crystal & theory & atomic volume [Å³ per atom] & experimental value \\
\hline
4H-gold & TM & 17 & Au (Fm-3m): volume 16.88 Å³/atom (293 K, diffraction) \\